DFT results

In experiments on unstrained InP (F-43m), the volume is 25.03 Å³/atom (diffraction). wurtzite InP (P63mc) (-2.4% biaxial strain in the (11-20) plane) was studied in WC, where its volume equals 24.6 Å³/atom. HfPdCuGe2 (I-4m2) was studied in LDA, where its volume equals 15.3 Å³/atom. Li2TlAlSe4 (I-4) (ε_biax = -2% in the (001) plane) was studied in PET-OMAD-S (machine-learned potential), where its volume equals 24.3 Å³/atom. CoIr3Pt8 (C2/m) was studied in PBEsol, where its volume equals 14.5 Å³/atom. Measurements on CdSe (P63mc) find a volume of 28.05 Å³/atom (diffraction). wurtzite cadmium(II) selenide was studied in PET-OMat-S+D3(BJ) (machine-learned potential), where its volume equals 28.7 Å³/atom. HfNbV2C4 (Pmm2) was studied in rev-vdW-DF2, where its volume equals 10.4 Å³/atom. Fe2AlSi (P4/mmm) was studied in OFR2, where its volume equals 10.7 Å³/atom. Within r2SCAN+SOC, CdGa4P4Se (R3m) (+0.5% [0001] uniaxial strain) is found to have a volume of 21.7 Å³/atom. Within HSE06, NbW3 (Immm) is found to have a volume of 16.2 Å³/atom. PbRu2O6 (P-31m) was studied in PBEsol, where its volume equals 13.2 Å³/atom. Within r2SCAN, TiAg4Al (Cmmm) is found to have a volume of 16.5 Å³/atom. Measurements on Sr2NCl (R-3m) find a volume of 22.81 Å³/atom (diffraction). Sr2NCl (P63/mmc) was studied in PET-OMat-S (machine-learned potential), where its volume equals 23.6 Å³/atom. Cd3HgZn2Te6 (P3m1) was studied in PBEsol, where its volume equals 32.1 Å³/atom. Within PET-OMat-S (machine-learned potential), ScInAl2N4 (P-4m2) (+1.6% biaxial strain in the (001) plane) is found to have a volume of 13.0 Å³/atom. In the lab, NiB (Cmcm) shows a volume of 8.02 Å³/atom (diffraction). Within r2SCAN, CrB-type nickel monoboride is found to have a volume of 7.9 Å³/atom. Within AM05, Ti2V3Pd (R-3m) is found to have a volume of 14.6 Å³/atom. Experimentally, TiPt (Pm-3m) has a volume of 16.26 Å³/atom (diffraction). TiPt (P21/m) was studied in EAM (force field) (remark: doubtful), where its volume equals 16.2 Å³/atom. Within HISS, Y5ScC4 (C2/m) is found to have a volume of 20.6 Å³/atom. Within r2SCAN, PbSbO2I (P2_1/m) is found to have a volume of 24.7 Å³/atom. Within HISS, ordered Ga0.75Al0.25P0.75Sb0.25 (R3m) is found to have a volume of 22.0 Å³/atom. Within HSE06, LaPdAsF (P4/nmm) is found to have a volume of 18.3 Å³/atom. Experiment gives unstrained PdTe (P63/mmc) a volume of 21.17 Å³/atom (diffraction). Within r2SCAN, hexagonal palladium monotelluride (-1.5% [0001] uniaxial strain) is found to have a volume of 21.6 Å³/atom. ordered Al0.5Ga1.5Se3 (P1) was studied in PBEsol, where its volume equals 24.5 Å³/atom. Within OFR2, Lu3AlN (Pm-3m) is found to have a volume of 19.2 Å³/atom.